| formula | symmetry | system | functional | remark | result | experiment |
|---|---|---|---|---|---|---|
| rhombohedral MoSTe | R3m | - | HSE06@PBE | - | calculated VBM–CBM gap 0.72 eV | - |
| cubic InAlC | F-43m | - | PBE+D3 | - | E_f 1.20 eV atom⁻¹ | - |
| trigonal MgZn₂Se₃ | P3m1 | - | revPBE | - | calculated direct band gap 1.678 eV | - |
| HgMnS2 | P3m1 | - | WC | not the ground state; doubtful: it includes the strain energy of another functional's geometry | E_f -0.32 eV atom⁻¹ | - |
| hexagonal boron nitride | - | +2.25% shear strain between [11-20] and [1-100] | rev-vdW-DF2 | - | ⟨dNN⟩ 1.441 Å; shortest N–X distance (X in the first shell) 1.441 Å; longest N–neighbour distance in the first coordination sphere 1.458 Å | - |
| trigonal Sn₂PtS₄Se₂ | P3m1 | at 1 GPa | optB88-vdW | doubtful: the gap is so narrow that the bands may be crossed or inverted | calculated VBM–CBM gap 0.08 eV | - |
| PdCuCoSn | Pmm2 | - | GGA-PBEsol | - | volume per atom 14.0 A^3/atom | - |
| rock-salt zirconium mononitride | Fm-3m | - | r²SCAN | - | volume per atom 12.0 A^3/atom | volume 11.99 Å³/atom (diffraction) |
| cubic PtLiSi | F-43m | +3% biaxial strain in the (001) plane | AM05 | - | volume per atom 15.7 A^3/atom | - |
| BAl5N5P | P3m1 | - | GGA-PBEsol | doubtful | electron band mass 0.64 m_0 | - |
| orthorhombic YNiC₂ | Amm2 | - | GGA-PBE | - | density of states N(E) averaged over approximately EF ± 0.2 eV 0.323 states/eV per atom; Fermi velocity averaged over the Fermi surface 3.536 10⁵ m/s | - |
| In₂Ga₂SSe₃ | - | two-dimensional crystal, -0.75% biaxial strain in its plane | GGA-PBEsol | - | electron band mass 0.21 m_0 | - |
| Ge2SnN4 | Pm | - | GGA-PBEsol | doubtful | E_f -0.01 eV atom⁻¹ | - |
| monoclinic Al₄SnO₈ | C2/m | -1.5% biaxial strain in the (001) plane | GGA-PBEsol | - | lattice parameter a 11.49 Å; lattice parameter b 2.963 Å; unit-cell edge length c 9.430 Å; density 4.353 g cm⁻³; ⟨dNN⟩ 1.818 Å; shortest Al–X distance (X in the first shell) 1.749 Å | - |
| trigonal barium chloride | P-3m1 | - | PET-MAD-S 1.6+D3(BJ) (machine-learned potential) | - | energy difference ΔE with respect to the Pnma phase 167.4 meV/atom | - |
| Li3Ag2 | P4/mmm | - | GGA-PBEsol | - | E_f -0.16 eV atom⁻¹ | - |
| Al4PAs2Sb | R3m | - | GFN1-xTB (tight binding) | - | volume per atom 22.4 A^3/atom | - |
| orthorhombic PdPtNi₆ | Pmm2 | - | LDA | - | magnetic moment per atom 0.56 Bohr magnetons per atom | - |
| trigonal WMoSeTe₂S | P3m1 | +1.5% biaxial strain in the (0001) plane, other dimensions held | GGA-PBEsol | doubtful: it includes the strain energy of another functional's geometry | strain energy 7.157 meV/atom | - |
| monoclinic tungstic oxide | P2₁/c | - | HSE06@PBE | - | calculated VBM–CBM gap 2.96 eV | band gap 2.75 eV |
| monoclinic selenium | P2₁/c | - | HSE06@PBE | - | calculated VBM–CBM gap 1.98 eV | band gap 1.74 eV (β) |
| α-NaFeO2-type LISe | R-3m | - | PBE0@PBE | - | calculated VBM–CBM gap 2.20 eV | LiInSe2 (Pna21): band gap 2.85 eV |
| trigonal MgCd₂Zn₃O₆ | P3m1 | +1% biaxial strain in the (0001) plane | LDA | - | volume per atom 12.7 A^3/atom | - |
| GaY2N3 | P3m1 | - | GGA-PBE | - | frequency of the lowest Γ-point optical mode (negative values denote imaginary frequencies) 53.37 1/cm | - |
| cubic BaSrSnZrO₆ | F-43m | - | MACE-MPA-0 (machine-learned potential) | - | E_f -2.87 eV atom⁻¹ | - |
| orthorhombic VTaSe₄ | Cmmm | -1.5% uniaxial strain along [001] | GGA-PBE | - | longest V–neighbour distance in the first coordination sphere 2.601 Å; mean ε_trans 0.429 % | - |
| CuAu-ordered Ga₂PAs | - | - | r²SCAN | - | calculated VBM–CBM gap 1.55 eV | Ga2PAs (alloy, F-43m): band gap 2.0 eV (300 K) |
| orthorhombic TaNbMo₂ | Pmmm | - | LDA | - | density of states N(E) averaged over approximately EF ± 0.2 eV 0.616 states/eV per atom; Fermi velocity averaged over the Fermi surface 7.257 10⁵ m/s | - |
| cubic NaTaO3 | Pm-3m | +1.5% shear strain between [110] and [001] | LDA | doubtful | hole effective mass (harmonic mean over directions) 1.579 m_0 | - |
| tetragonal Na₅PF₂ | P4/mmm | at 12 GPa | PBE+D3(BJ) | - | volume per atom 14.7 A^3/atom | - |
| scheelite-type silver pertechnetate | - | - | optB88-vdW | - | hole effective mass (harmonic mean over directions) 2.083 m_0 | - |
| BaSrTi2O6 | P4/mmm | - | MACE-MPA-0 (machine-learned potential) | - | volume per atom 12.7 A^3/atom | - |